{"compound": "AgTaO₃", "space_group": "R-3c", "system": "neutral missing Ta atom (v_Ta), 40-site supercell", "method": "PBE0", "theoretical largest spacing between adjacent energy levels near the Fermi level [eV]": 1.847, "theoretical energy of the lowest unoccupied state relative to the highest occupied state [eV]": 1.548, "M_tot per cell [μB]": 1, "max. atomic spin moment m_s [μB]": 0.427}
{"compound": "MgVO₃", "space_group": "Cmcm", "system": "Mo replacing Mg (Mo_Mg), with 16.7% molybdenum", "method": "DD-r²SCANH", "remark": "doubtful", "theoretical largest spacing between adjacent energy levels near the Fermi level [eV]": 2.045}
{"compound": "GeS₂", "space_group": "Fdd2", "method": "PBEsol+D3", "theoretical largest spacing between adjacent energy levels near the Fermi level [eV]": 2.351, "theoretical energy of the lowest unoccupied state relative to the highest occupied state [eV]": 2.351, "experimental value": "GeS2 (phase not stated): band gap = 3.4 eV"}
{"compound": "In₇GaSe₅S₃", "space_group": "P3m1", "system": "Al replacing In (Al_In) (site 1 of 7), with 14.3% aluminum", "method": "r²SCAN+D3(BJ)", "theoretical largest spacing between adjacent energy levels near the Fermi level [eV]": 1.031, "theoretical energy of the lowest unoccupied state relative to the highest occupied state [eV]": 1.031}
{"compound": "Pb₆SnS₇", "space_group": "R-3", "method": "HSE06", "theoretical largest spacing between adjacent energy levels near the Fermi level [eV]": 0.647, "theoretical energy of the lowest unoccupied state relative to the highest occupied state [eV]": 0.647}
{"compound": "MgBeSn₂As₄", "space_group": "I-4", "method": "r²SCANh", "theoretical largest spacing between adjacent energy levels near the Fermi level [eV]": 1.364, "theoretical energy of the lowest unoccupied state relative to the highest occupied state [eV]": 1.364}
{"compound": "Ga₆PAs₄Sb", "space_group": "Pm", "method": "HSE06", "theoretical largest spacing between adjacent energy levels near the Fermi level [eV]": 0.923, "theoretical energy of the lowest unoccupied state relative to the highest occupied state [eV]": 0.923}
{"compound": "InS", "space_group": "Pnnm", "system": "Ti replacing In (Ti_In), with 25% titanium", "method": "r²SCAN+SOC", "theoretical largest spacing between adjacent energy levels near the Fermi level [eV]": 0.313, "theoretical energy of the lowest unoccupied state relative to the highest occupied state [eV]": 0.000, "experimental value": "undoped InS (orthorhombic, Pnnm): band gap = 2.11 eV (single crystal, 10 K, optical absorption)"}
{"compound": "Zn4S3Se", "space_group": "P63mc", "system": "Br substituting for Se, 1 in 6", "method": "HSE06", "theoretical largest spacing between adjacent energy levels near the Fermi level [eV]": 2.123, "theoretical energy of the lowest unoccupied state relative to the highest occupied state [eV]": 0.000}
{"compound": "Hg₂ZnO₃", "space_group": "Cmc2₁", "system": "neutral missing O atom (v_O) (2-fold site), 36-site supercell", "method": "PBEsol", "theoretical largest spacing between adjacent energy levels near the Fermi level [eV]": 0.522, "theoretical energy of the lowest unoccupied state relative to the highest occupied state [eV]": 0.522}
{"compound": "In₂S₃", "space_group": "Fddd", "system": "neutral missing S atom (v_S) (site 1 of 2), 40-site supercell", "method": "HSE06", "theoretical largest spacing between adjacent energy levels near the Fermi level [eV]": 1.613, "theoretical energy of the lowest unoccupied state relative to the highest occupied state [eV]": 0.000, "experimental value": "undoped In2S3 (β, I41/amd): band gap = 2.1 eV (indirect)"}
{"compound": "Cs2CdPb", "space_group": "Cmcm", "method": "LDA", "theoretical largest spacing between adjacent energy levels near the Fermi level [eV]": 0.217, "theoretical energy of the lowest unoccupied state relative to the highest occupied state [eV]": 0.217}
{"compound": "ZnSO₄", "space_group": "Pnma", "method": "evGW0@r²SCAN", "theoretical largest spacing between adjacent energy levels near the Fermi level [eV]": 7.697, "theoretical energy of the lowest unoccupied state relative to the highest occupied state [eV]": 7.697}
{"compound": "Cs₂OsO₂F₄", "space_group": "C2/m", "system": "neutral missing O atom (v_O), 36-site supercell", "method": "r2SCAN", "theoretical largest spacing between adjacent energy levels near the Fermi level [eV]": 0.903, "theoretical energy of the lowest unoccupied state relative to the highest occupied state [eV]": 0.266}
{"compound": "LiZrPdIn", "space_group": "F-43m", "system": "Pb replacing In (Pb_In), 1 out of 8", "method": "HSE06", "theoretical largest spacing between adjacent energy levels near the Fermi level [eV]": 0.762, "theoretical energy of the lowest unoccupied state relative to the highest occupied state [eV]": 0.000}
{"compound": "stannite Cu2ZnGeSe4", "space_group": "I-42m", "method": "mBJ", "theoretical largest spacing between adjacent energy levels near the Fermi level [eV]": 0.462, "theoretical energy of the lowest unoccupied state relative to the highest occupied state [eV]": 0.445, "experimental value": "Cu2ZnGeSe4 (phase not stated): band gap = 1.57 eV (300 K, direct, average or recommended value)"}